We ran HSE03 on Ti₃Pb [Pm-3n] and found that its calculated electronic band gap is 0.00 eV.
We ran HSE06 hybrid DFT on Y₂Ag₂SiGe [P-6m2] (1 + 1 superlattice) and found that its calculated electronic band gap is 0.00 eV.
We ran HSE06+D3 on SnSeS [P-3m1] (2 + 2 superlattice) and found that its calculated electronic band gap is 1.38 eV. In experiments on SnSeS (alloy, P-3m1), the band gap is 1.59 eV (nanostructure, diffuse reflectance).
When NbIrSi [F-43m] is calculated with GW (G0W0@HSE06), the calculated electronic band gap is 0.89 eV.
We ran HSE06 hybrid DFT on niobium diphosphide [C2/m] and found that its calculated electronic band gap is 0.00 eV.
We ran r2SCAN meta-GGA on YInN [P3m1] (4 + 4 superlattice) and found that its calculated electronic band gap is 0.00 eV.
We ran GW (G0W0@r2SCAN) on CuBSeS [I212121] (1 + 1 superlattice) and found that its calculated electronic band gap is 2.24 eV.
We ran revM11 on Mg₂SnGeO₆ [Amm2] (2 + 2 superlattice) and found that its calculated electronic band gap is 10.05 eV.